Simulation summary

TaAu5 in Cmmm by HSE06 -> volume 17.5 Å³/atom
LaMnNP in P4/nmm, spins ferromagnetic by PBEsol -> net magnetic moment 0.36 μB/atom
BeCaPH in P3m1 by PBEsol+D3(BJ) -> mean electron effective mass 0.73 m_e
BaPdPt2O6 in Cmmm by MACE-MPA-0 (machine-learned potential) -> shear modulus (Hill average) 48.38 GPa, Young's modulus (Hill average) 130.0 GPa, Poisson's ratio (Hill average) 0.343, longitudinal speed of sound in a polycrystal 4.732 km/s, transverse speed of sound in a polycrystal 2.312 km/s, elastic Debye temperature 325.6 K
Rb₂TeO₂F₄ in I4/m, -2.25% uniaxial strain along [100] by evGW@r2SCAN -> calculated smallest direct gap 8.520 eV, median energy of the optical transitions 18.81 eV
Al₂Cr₃MoC₂ in P3m1 by vdW-DF-C09 -> density of states within about 0.2 eV of the Fermi level 0.751 states/eV per atom
RbPbRhF6 in F-43m, on the lattice of RbBaRhF6 by RS-DDH -> calculated smallest direct gap 5.248 eV
C6H14N4O4S2 in P-1 by RS-DDH -> calculated band gap 5.35 eV
chalcopyrite AgAlS2 in I-42d by HSE06 -> formation energy -0.89 eV/atom
layered perovskite Nb₂Sr₂O₇ in Cmc2₁, -1.6% uniaxial strain along [001] by PET-OMat-S (machine-learned potential) -> volume 14.4 Å³/atom; vs lab value: unstrained Nb2Sr2O7 (Cmc21): volume 13.58 Å³/atom (diffraction)
ordered Rb₀.₅Cs₂.₅As in P3m1 by PBEsol -> density 4.075 g/cm³, mean distance to the nearest neighbour 3.599 Å, lattice constant a 6.218 Å, lattice constant c 10.95 Å, mean distance from the Cs site to its first shell of neighbours 3.937 Å
CsClF₆ in R3̄ by HSE06 -> lattice constant a 7.945 Å, lattice constant c 8.020 Å, density 3.208 g/cm³, mean distance to the nearest neighbour 1.951 Å